Simulation summary

Task: estimate the PBEsol result for MgB2SiO6 (R-3).
Answer: lowest optical phonon at the zone centre (negative if imaginary) 284.7 cm⁻¹, mean electronic relative permittivity 3.187, long-wavelength refractive index (mean over directions) 1.785 and birefringence (extraordinary less ordinary index) -0.111

Q: What does PBEsol on HSE06 bands+SOC give for ordered Ge0.25Si0.75 (P-4m2) (+1.6% uniaxial strain along [100]) (remark: doubtful)?
A: The electron mobility at 300 K (mean over directions) is 939.6 cm²/(V s), the electron mobility at 300 K (along the stress) is 1699 cm²/(V s), the electron mobility at 300 K (across the stress, on average) is 559.9 cm²/(V s), the hole mobility at 300 K (mean over directions) is 1878 cm²/(V s), the hole mobility at 300 K (along the stress) is 1036 cm²/(V s) and the hole mobility at 300 K (across the stress, on average) is 2299 cm²/(V s).

Q: What does HSEsol give for MoTiN (P4/nmm)?
A: The volume is 11.4 Å³ per atom.

Q: What does OFR2 give for NiRu2Mo3 (P-6m2)?
A: The volume is 14.0 Å³ per atom.

Task: estimate the r2SCAN result for Zn6S3Se2Te (P-4m2).
Answer: electron effective mass 0.16 electron masses

Task: estimate the r2SCAN result for FeAs2 (iron diarsenide) (I4/mcm).
Answer: volume 14.3 Å³ per atom
As measured, FeAs2 (Pnnm) has a volume of 15.23 Å³/atom (diffraction).

Task: estimate the r2SCAN+SOC result for C15 Cr2Ta (+1.5% biaxial strain in the (111) plane).
Answer: volume 13.8 Å³ per atom
Measurements on unstrained Cr2Ta (P63/mmc) find a volume of 14.11 Å³/atom (diffraction).

Task: estimate the RPA@r2SCAN result for HfZrCo2As2 (P-4m2).
Answer: formation energy -0.84 eV per atom

Task: estimate the r2SCAN+SOC result for TiTa3Si2 (Fmm2).
Answer: density of states within about 0.2 eV of the Fermi level 0.573 states/eV per atom

Q: What does HSE06 give for ordered Mg0.75Hg0.25O (Pmmm)?
A: The theoretical band gap is 1.35 eV.

Task: estimate the evGW0@r2SCAN result for KIrS2 (P-3m1).
Answer: theoretical smallest direct gap 2.389 eV

Q: What does r2SCAN give for Ga2InP2Sb (Cm)?
A: The electron effective mass is 0.08 electron masses.

Q: What does HSE06 give for InPdRuMg (F-43m)?
A: The theoretical band gap is 0.00 eV.

Q: What does HISS give for AlCo2Si (Fm-3m)?
A: The bulk modulus is 212 GPa.

Task: estimate the HSE06 result for HgBeS2 (Pmc21).
Answer: formation energy -0.66 eV per atom

Task: estimate the HSE06 result for SbRh3 (Pm-3m) (-1.2% biaxial strain in the (001) plane).
Answer: volume 14.7 Å³ per atom

Q: What does PBEsol give for InCuPt2 (Cmmm)?
A: The phonon-limited resistivity at 300 K is 6.4 μΩ cm.

Q: What does r2SCAN give for Al4P3As (P-4m2) (+1.6% uniaxial strain along [100])?
A: The lowest optical phonon at the zone centre (negative if imaginary) is 104.3 cm⁻¹, the mean lattice thermal conductivity at 300 K is 53.62 W/(m K), the lattice thermal conductivity across the c axis at 300 K is 61.83 W/(m K), the lattice thermal conductivity along the c axis at 300 K is 37.22 W/(m K) and the mean lattice thermal conductivity at 300 K with a single isotope of each element is 53.62 W/(m K).

Task: estimate the PBEsol result for Mo2BC (molybdenum borocarbide) (Amm2).
Answer: transverse speed of sound in a polycrystal 3.907 km/s and elastic Debye temperature 607.0 K
Experiment gives Mo2BC (complex orthorhombic, Cmcm) a Debye temperature of 529 K (calorimetric, nominal composition).

Task: estimate the rigid-ion Morse (force field) result for Zn4Mg3O7 (R3m) (+1% biaxial strain in the (0001) plane).
Answer: volume 12.0 Å³ per atom

Q: What does PBEsol give for Hf3SrBaO8 (Cm) (remark: without LO-TO splitting)?
A: The highest zone-center phonon is 650 cm⁻¹.

Q: What does rVV10 give for Sb4S3SeTe2 (R3m) (+5.4% shear strain between [11-20] and [1-100])?
A: The energy relative to the unstrained cell is 6.259 meV/atom and the shear stress is 1.279 GPa.

Task: estimate the PET-OMat-S (machine-learned potential) result for Ti2Ru4RhAl3 (P4mm).
Answer: volume 14.0 Å³ per atom

Task: estimate the PBEsol result for TeO3 (R-3c) (-1% biaxial strain in the (0001) plane).
Answer: lowest optical phonon at the zone centre (negative if imaginary) 196.6 cm⁻¹, mean lattice thermal conductivity at 300 K 51.18 W/(m K), lattice thermal conductivity across the c axis at 300 K 43.37 W/(m K), lattice thermal conductivity along the c axis at 300 K 66.80 W/(m K) and mean lattice thermal conductivity at 300 K with a single isotope of each element 52.99 W/(m K)